PBE+D2 run on NiClBr (R3m) (remark: doubtful: it includes the strain energy of another functional's geometry) finished: E_f = -0.59 eV atom⁻¹
DFT-PBE run on Sn2GeCSi4O16 (C2) finished: E_f = -2.01 eV atom⁻¹
optB88-vdW run on orthorhombic SrH2 (remark: doubtful: it includes the strain energy of another functional's geometry) finished: E_f = -0.68 eV atom⁻¹; vs expt.: formation enthalpy -177 kJ/mol (α, PbCl2 type, 298 K)
vdW-DF2 run on Cu3Se2 (P-421m) (remark: doubtful: it includes the strain energy of another functional's geometry) finished: E_f = 0.08 eV atom⁻¹; vs expt.: formation enthalpy -94.6 kJ/mol (powder, 298.15 K, EMF)
DFT-PBE run on PbFe2S3 (Cmcm) finished: E_f = -0.34 eV atom⁻¹
DFT (LDA) run on MgCdZn2Se2S2 (Cm) finished: E_f = -0.86 eV atom⁻¹
SevenNet-0 (machine-learned potential) run on TaSb3O8F4 (Fmmm) finished: E_f = -1.80 eV atom⁻¹
DFT-PBEsol run on WSnTe4 (Imma) finished: E_f = 0.01 eV atom⁻¹